How well do first-principles methods describe CuAu-I-type NiMn?

Volume: calculated: DFT-PBEsol 11.82 Å³/atom; DFT-HSE06 12.86 Å³/atom; SevenNet-l3i5 (machine-learned potential) 12.42 Å³/atom; SOGGA11 13.36 Å³/atom; DFT-r2SCAN 11.99 Å³/atom; r²SCAN+rVV10 12.31 Å³/atom; MEAM (force field) 11.7 Å³/atom; CHGNet 0.3.0 (machine-learned potential) 12.39 Å³/atom; HISS 13 Å³/atom; MACE-MPA-0 (machine-learned potential) 12.63 Å³/atom; DFT (LDA) 11.31 Å³/atom; MS2 12.12 Å³/atom; rMS-RPBEl 11.85 Å³/atom; DFT-PBE 12.44 Å³/atom | lab: 11.89 Å³/atom (diffraction)
Lattice constant c: calculated: DFT-PBEsol 2.875 Å; DFT-r2SCAN 3.458 Å; DFT-PBE 2.98 Å | lab: 3.55 Å (L1_0, small primitive tetragonal cell)
Lattice constant a: calculated: DFT-PBEsol 2.867 Å; DFT-PBE 2.89 Å; DFT-r2SCAN 2.631 Å | lab: 2.61 Å (diffraction)